DFT results

compound, space group, system, expt., method, remark, result
Co2NdO6Tb, Pmc21, -, -, PBE+U, 4f levels left out, "theoretical lowest unoccupied minus highest occupied band energy on the Brillouin-zone sampling grid (can exceed the band gap, 0 if smaller than 0.1 eV) 0.00 eV"
rock-salt InN, Fm-3m, -, bulk modulus 170 GPa, PBE, -, K_0 162 GPa
cinnabar-type HgO, -, -0.75% uniaxial strain along [1-100], -, PBE+D3, -, strain energy E_s 0.148 meV per atom; σ_uniaxial (tensile > 0) -0.393 GPa
Al2O5Sn, Cmcm, +0.8% biaxial strain in the (001) plane, -, PBEsol, doubtful, directionally averaged hole effective mass (harmonic mean) 1.373 m₀
NbNiAl2, I-4m2, -, -, PBE, -, DOS within ~0.2 eV of E_F 0.847 states/eV per atom
face-centered tetragonal In, -, -, volume 25.49 Å³/atom (diffraction), PET-MAD-S 1.6 (machine-learned potential), -, atomic volume 26.0 Å^3/atom
LaO3Sc, R-3c, -, -, MS2, -, ΔE_f -3.72 eV/atom
Al2Ga3InSb6, P31m, +2.4% biaxial strain in the (0001) plane, -, PBEsol, -, atomic volume 30.9 Å^3/atom
ordered Hf0.5Zr0.5GeO4, I-4, -2% biaxial strain in the (001) plane, -, SevenNet-0 (machine-learned potential), -, strain energy E_s 11.47 meV per atom; direction-averaged in-plane stress σ_ip (positive for tension) -8.716 GPa
Sb2SiZn, P3m1, -, -, PBE, -, DOS within ~0.2 eV of E_F 0.294 states/eV per atom; mean magnitude of the group velocity on the Fermi surface 3.815 10⁵ m/s
AlCo2Mo, Fm-3m, -, -, PET-OMat-S (machine-learned potential), -, ΔE_f -0.20 eV/atom
HfMgO3, C2/m, -, -, PBE, doubtful, ΔE_f -3.02 eV/atom
Nb3Au, Pm-3n, -, -, TPSS, -, DOS within ~0.2 eV of E_F 1.456 states/eV per atom
O9STe2, Cmmm, -, -, SevenNet-0 (machine-learned potential), -, softest optical mode frequency at q = 0 (negative if unstable) -755.2 cm^-1
Ag2Cu3Pt, Cm, -, -, EAM (force field), without LO-TO splitting, ω_max(Γ) 218 cm^-1
InGaAl2O6, R3, "+1.6% biaxial strain in the (0001) plane, other dimensions held", -, PBE, -, mean NN distance 1.948 angstrom; shortest center-to-vertex distance in the O coordination polyhedron 1.909 angstrom; distance from O to its farthest first-shell neighbor 2.118 angstrom
ordered PbS0.5Te0.5, C2/m, -, -, PBEsol, -, atomic volume 29.4 Å^3/atom
MoO9W2, P-3m1, +0.75% biaxial strain in the (0001) plane, -, HSE06@PBE, -, theoretical minimum direct band gap 2.148 eV
CHf2N2Zr, C2, C2 order, -, PBEsol, doubtful: it includes the strain energy of another functional's geometry, ΔE_f -1.84 eV/atom
Ca4Ni2O7, Cmce, -, -, PBE+U, -, ΔE_f -2.40 eV/atom
GaP2Sb, Pmmn, -, -, PET-OMat-S (machine-learned potential), -, atomic volume 19.7 Å^3/atom
ordered Mg0.25Zn0.75S, P3m1, on the lattice of CdZn3S4, "Mg0.25Zn0.75S (alloy, P63mc): band gap 3.95 eV (film, 300 K, optical transmission)", PBE, -, theoretical minimum direct band gap 2.077 eV
BiGa2LuO6, P-3m1, -, -, SevenNet-l3i5 (machine-learned potential), -, K_0 162 GPa
Ni3Sb2Sn2, Cm, +2% biaxial strain in the (001) plane, -, SevenNet-0 (machine-learned potential), -, strain energy E_s 3.282 meV per atom; direction-averaged in-plane stress σ_ip (positive for tension) 1.466 GPa
O2Ti(B), C2/m, -1.5% biaxial strain in the (001) plane, -, GFN1-xTB (tight binding), -, strain energy E_s 4.628 meV per atom; direction-averaged in-plane stress σ_ip (positive for tension) -4.820 GPa
ordered Sc0.8In0.2N, I4/m, "-2.4% biaxial strain in the (100) plane, other dimensions held", -, PBE, -, mean NN distance 2.183 angstrom; shortest center-to-vertex distance in the Sc coordination polyhedron 2.160 angstrom; distance from Sc to its farthest first-shell neighbor 2.300 angstrom
Zr4Ta4SiCN4, C222, -, -, PBEsol, -, ρ 10.22 g/cm3; mean NN distance 2.177 angstrom; cell length a 6.552 angstrom; lattice parameter b 8.911 angstrom; lattice parameter c 6.596 angstrom; average nearest-neighbor distance at the 5-coordinate Zr site 2.294 angstrom
B82 InNi2, -, -, volume 13.56 Å³/atom (diffraction), optB88-vdW, -, atomic volume 14.2 Å^3/atom
Bi2Te3, -, 2D form, -, r2SCAN, doubtful: it includes the strain energy of another functional's geometry, ΔE_f -0.25 eV/atom
ordered Zr0.25Ti0.75O2, Cmmm, -, -, vdW-DF, doubtful, average electron effective mass 1.06 m₀
InGaAlP3, P3m1, -, -, GFN1-xTB (tight binding), -, softest optical mode frequency at q = 0 (negative if unstable) 50.26 cm^-1
Ru5Pt3, Pmm2, +2% uniaxial strain along [100], -, PET-OMAD-S (machine-learned potential), -, atomic volume 14.0 Å^3/atom